Simulation summary

DFT (r2SCAN) predicts that Mn2CoSn3 (Cmmm) has a formation energy of -0.05 eV per atom.
vdW-DF2 predicts that fcc Ir (Fm-3m) (-0.8% biaxial strain in the (111) plane) has a density of states within about 0.2 eV of the Fermi level of 1.134 states/eV per atom, a mean Fermi velocity of 6.692 10⁵ m/s, a Drude plasma energy (mean over directions) of 9.706 eV, a Drude plasma energy (in the basal plane) of 9.721 eV, a Drude plasma energy (along c) of 9.674 eV and a resistivity times mean free path, ρλ (mean over directions) of 3.898 10⁻¹⁶ Ω m². Measurements on Ir (Fm-3m) find a product of resistivity and mean free path of 3.8 10⁻¹⁶ Ω m² (film, 295 K, by Fuchs' model, Fuchs-Sondheimer fit of resistivity against thickness).
GW (G0W0 from HSE06) gives SrCaAuSb (F-43m) (+1.5% uniaxial strain along [100]) a calculated smallest direct gap of 0.714 eV.
DFT (PBEsol) predicts that double perovskite Ba2HoSbO6 (remark: not the ground state; without LO-TO splitting) has a highest zone-center phonon frequency of 745 cm⁻¹.
MS1 predicts that MoPdGe (P-62m) (remark: doubtful: it includes the strain energy of another functional's geometry) has a formation energy of -0.19 eV per atom.
DFT (PBEsol) gives ordered Cs0.75K0.25LiO (P1) a lowest optical phonon at the zone centre (negative if imaginary) of 21.46 cm⁻¹, a mean electronic relative permittivity of 2.982 and a long-wavelength refractive index (mean over directions) of 1.727.
PET-OMAD-S (machine-learned potential) gives ordered PbSnS1.5Se0.5 (Cm) a formation energy of -0.50 eV per atom.
PET-OMAD-S+D3(BJ) (machine-learned potential) gives CsRb2Au3Sb2 (R-3m) an elastic constant C44 of 11.28 GPa, a Poisson's ratio (Hill average) of 0.320, a longitudinal speed of sound in a polycrystal of 2.292 km/s, a transverse speed of sound in a polycrystal of 1.179 km/s and an elastic Debye temperature of 126.8 K.
r2SCAN+rVV10 gives YMnRuSi2 (I-4m2) a net magnetic moment of 0.56 μB per atom.
DFT (r2SCAN) gives ordered Si0.5Ge2.5P4 (Cc) a volume of 21.7 Å³ per atom.
PET-OMat-S (machine-learned potential) gives LiAgGa2Te4 (I-4) ([110] axis strained uniaxially by +3.6%) a volume of 31.6 Å³ per atom.
DFT (PBEsol) predicts that Sc2MoZn5 (I4mm) has a lowest optical phonon at the zone centre (negative if imaginary) of 59.71 cm⁻¹.
PBEsol+SOC predicts that Mg2Sr (Fd-3m) (remark: doubtful) has a density of states within about 0.2 eV of the Fermi level of 0.803 states/eV per atom.
DFT (r2SCAN) gives ordered Zn0.25Cd0.75Se0.25Te0.75 (R3m) a volume of 32.0 Å³ per atom.
hybrid DFT (HSE06) gives CsRbLi4I6 (C2/m) a calculated band gap of 4.62 eV.
AM05 gives rhombohedral potassium niobium oxide ([1-100] axis strained uniaxially by +1%) (remark: doubtful: the cells may differ in a second way, such as a distortion that only some of them made, so their differences needn't come from the stated change) a volume of 13.0 Å³ per atom. When unstrained KNbO3 (P4mm) is measured, the volume is 12.98 Å³/atom (diffraction).
PET-MAD-S 1.6 (machine-learned potential) predicts that MgWF6 (Fm-3m) has a formation energy of -2.94 eV per atom.
DFT (r2SCAN) gives LaAuGe (P-6m2) a density of 9.367 g/cm³, a mean distance to the nearest neighbour of 2.817 Å, a lattice constant a of 4.437 Å, a lattice constant c of 4.247 Å and a mean distance from the Au site to its 3 nearest neighbours of 2.562 Å.
PET-MAD-S 1.6 (machine-learned potential) predicts that Lu2S2Se (Immm) has a bulk modulus of 54 GPa.
DFT (PBEsol) gives LiTiPdGa (F-43m) a static dielectric constant of 30.5.
r2SCAN+rVV10 predicts that MoMn3Ge2C2 (P3m1) has a density of states within about 0.2 eV of the Fermi level of 0.516 states/eV per atom, a spin polarisation near the Fermi level of 5.46 % and a largest spin moment on one atom of 2.216 μB.
DFT (r2SCAN) predicts that NiNb (P21/m) has a density of states within about 0.2 eV of the Fermi level of 1.038 states/eV per atom, a mean Fermi velocity of 3.058 10⁵ m/s, a shear modulus (Hill average) of 66.84 GPa, a Young's modulus (Hill average) of 180.7 GPa, a Poisson's ratio (Hill average) of 0.352 and a longitudinal speed of sound in a polycrystal of 5.720 km/s. Measurements on NiNb (amorphous) find a Young's modulus of 130 GPa.
r2SCAN+D3(BJ) gives germanium carbide (GeC) (P42/mnm) a mean electronic relative permittivity of 7.356, a long-wavelength refractive index (mean over directions) of 2.712 and a birefringence (extraordinary less ordinary index) of -0.076.
DD-r2SCANH gives barium selenite (BaSeO3) (P21/m) a calculated smallest direct gap of 6.609 eV.